Calculated properties

At the DFT (LDA) level, CN₄Nb₃Ti₂ (P6̄m2) shows a DOS near EF (about ±0.2 eV) of 0.527 states/eV per atom. According to MACE-MPA-0 (machine-learned potential), MgSnTe₂ (R3̄m) has an arithmetic mean of the Voigt and Reuss shear moduli of 22.89 GPa, a Hill Young's modulus EH of 57.83 GPa, an elastic constant C11 of 66.78 GPa, an elastic constant C12 of 23.54 GPa, an elastic constant C13 of 29.40 GPa and an elastic constant C33 of 68.77 GPa. At the DFT-r2SCAN level, CCaLa₂Sn (P4/mmm) shows a unit cell dimension a of 5.208 Å, a c-axis length of 5.053 Å, a ρ of 5.436 g/cm^3, an avg. NN distance rNN of 2.778 Å and a mean nearest-neighbour (NN) distance of calcium for a coordination number of 2 of 2.526 Å. At the DFT-PBEsol level, CoIrW₂ (P4/mmm) shows a computed bandgap of 0.0 eV. According to DFT-r2SCAN, Al₃PSb₂ (P3m1) (on the lattice of Ga3PSb2) has a lowest optical-branch frequency at the BZ center (negative for an imaginary mode) of 35.88 cm-1. At the rVV10 level, 3R-niobium disulfide (+4.5% shear strain between [11-20] and [0001]) (remark: without LO-TO splitting) shows an ω_max(Γ) of 370 cm-1. Experimentally, unstrained NbS2 (3-layer polytype, R3m) has a highest zone-centre phonon of 450 cm⁻¹ (Raman spectroscopy). At the PET-MAD-S 1.6 (machine-learned potential) level, Hg₂SSe₄TeZn₄ (Cm) shows a cell volume per atom of 25 Å3/atom. At the DFT-r2SCAN level, AlCsS₂ (C2/c) (remark: doubtful: two programs disagree under PBEsol) shows a cell volume per atom of 31 Å3/atom. According to BEEF-vdW, CuInSb (F4̄3m) has a bulk modulus K of 55 GPa. According to HLE16, BeO₂ (beryllium peroxide) (Pa3̄) has a conduction-band effective mass of 2.32 m₀. At the r²SCAN+D3(BJ)-ATM level, Ba₂AlTaO₆ (barium aluminum tantalate) (Fm3̄m) shows a static εr of 23. At the SevenNet-l3i5 (machine-learned potential) level, BiInO₆Sb₂ (Pc) shows a cell volume per atom of 19 Å3/atom.